Q: What does MS-PBEl give for elemental gallium (Ga) (#166) (2 GPa)?
A: The average volume per atom is 21.2 Å³ per atom.
Experimentally, Ga (Cmcm) at ambient pressure has a volume of 18.68 Å³/atom (257 K, diffraction).

Task: estimate the DFT-PBEsol result for YMn₂Pb₂ (#139) (remark: not the ground state).
Answer: average volume per atom 21.1 Å³ per atom

Task: estimate the HISS result for ordered Sn₀.₄Si₀.₆ (#44).
Answer: average volume per atom 25.1 Å³ per atom

Task: estimate the mBEEF result for TaTiRh₄Al₆ (#139).
Answer: average volume per atom 14.0 Å³ per atom

Q: What does LC-ωPBE give for In2Al3As2Sb3 (R3m)?
A: The average volume per atom is 27.5 Å³ per atom.

Task: estimate the DFT (r2SCAN) result for CsAgMgTe₂ (#119) (-1.5% [100] uniaxial strain).
Answer: average volume per atom 33.7 Å³ per atom

Task: estimate the DFT-PBEsol result for CsRbAu₂Te₂Se₄ (#5).
Answer: average volume per atom 31.0 Å³ per atom

Q: What does AM05 give for PdAuZn (#107)?
A: The average volume per atom is 14.8 Å³ per atom.

Q: What does DFT (r2SCAN) give for Ti₂MoWGe₄Si₄ (#21)?
A: The average volume per atom is 14.6 Å³ per atom.

Q: What does r2SCAN+D3(BJ) give for yttrium orthoniobate (YNbO₄) (#13)?
A: The average volume per atom is 12.1 Å³ per atom.
Measurements on YNbO4 (C2/c) find a volume of 12.36 Å³/atom (diffraction).

Task: estimate the PET-OMAD-S (machine-learned potential) result for InPSSe₃ (#1).
Answer: average volume per atom 26.3 Å³ per atom

Q: What does SCAN give for Li2TlI3 (P-4m2) (at 2 GPa)?
A: The average volume per atom is 31.5 Å³ per atom.

Task: estimate the vdW-DF result for YIn₄N₅ (#119).
Answer: average volume per atom 17.5 Å³ per atom

Task: estimate the DFT (r2SCAN) result for In₃BN₄ (#215) (3 GPa).
Answer: average volume per atom 12.3 Å³ per atom

Task: estimate the HISS result for Ti₃C₂N (#139).
Answer: average volume per atom 9.6 Å³ per atom

Q: What does DFT (LDA) give for chalcopyrite CuGaS2 (I-42d) (-2% uniaxial strain along [110])?
A: The average volume per atom is 17.7 Å³ per atom.
In the lab, unstrained CuGaS2 (I-42d) shows a volume of 18.75 Å³/atom (diffraction).

Task: estimate the hybrid DFT (HSE06) result for Al₂Ge₂Se₃S (#42).
Answer: average volume per atom 22.7 Å³ per atom

Task: estimate the DFT (r2SCAN) result for MgSc₂Ti (#65).
Answer: average volume per atom 22.1 Å³ per atom

Q: What does DFT (r2SCAN) give for Ga₃AlSb₃N (#25)?
A: The average volume per atom is 23.0 Å³ per atom.

Task: estimate the HSE12s result for Ag₂CuAl₉ (#164).
Answer: average volume per atom 16.3 Å³ per atom

Q: What does MACE-MPA-0+D3(BJ) (machine-learned potential) give for In₅SnBi₂SbTe (#1)?
A: The average volume per atom is 36.3 Å³ per atom.

Task: estimate the DFT-PBEsol result for Rb2GeF2Cl4 (C2/m).
Answer: average volume per atom 25.1 Å³ per atom

Q: What does MACE-MPA-0 (machine-learned potential) give for Zn₂Mn₂S₃Te (#6)?
A: The average volume per atom is 21.9 Å³ per atom.

Q: What does r2SCAN+rVV10+SOC give for HfSTe (#164)?
A: The average volume per atom is 26.2 Å³ per atom.